Calculated properties

MgLu2Ge2(100) slab [P4/mbm], 14.1 Å thick; BEEF-vdW; work function: 3.4 eV
ScRhGa5 [P4/mmm], substitutional gold impurity at the rhodium site (Au_Rh), substitution level 1/4; r2SCAN+rVV10; substitution energy: 1.9 eV
diindium tritelluride [R-3c]; r²SCAN; volume: 33 Å³ per atom [experiment: In2Te3 (F-43m): volume 35.18 Å³/atom (diffraction)]
WTiV2O8 [Cmmm], Ta substituting for V, 1 in 4; MS0; density of states within about 0.4 eV of the Fermi level: 0.221 states/eV per atom; spin polarisation near the Fermi level: 57.03 %; net spin moment of the cell: 6 μB; largest spin moment on one atom: 1.973 μB